First-principles data

When K₄HgBi₂ (R-3m, #166) is calculated with PBE, the density is 3.81 g/cm³, the energy above competing phases is -34 meV/atom and the cohesive energy is 1.64 eV/atom.

We ran r2SCAN on Fe₄Co₅Ga (P6₃/mmc, #194) and found that its net magnetic moment is 2.0 μB/atom.

We ran r²SCAN+U+rVV10 on Fe2ReCl10 (C2/m) (remark: the magnetic order is undecided) and found that its net magnetic moment is 0.5 μB/atom.

We ran PBE on Nb2S2F (I4/mmm) and found that its density is 5.76 g/cm³, its energy above competing phases is 181 meV/atom, its cohesive energy is 5.65 eV/atom and its states at Fermi level is 0.49 per eV per atom.

When BiSeBr (Pnma) is calculated with r²SCAN+rVV10, the volume is 30 Å³/atom.

We ran r²SCAN+rVV10 on YBiCl₆ (P-3, #147) and found that its density is 4.37 g/cm³, its energy above competing phases is 5 meV/atom and its cohesive energy is 3.80 eV/atom.

When beryllium carbonate (I-4, #82) is calculated with r2SCAN, the volume is 12 Å³/atom.

When Na2W2O7 (Cmce) is measured, the volume is 14.36 Å³/atom (diffraction). We ran PBE on disodium ditungstate (C2/m, #12) and found that its volume is 17 Å³/atom.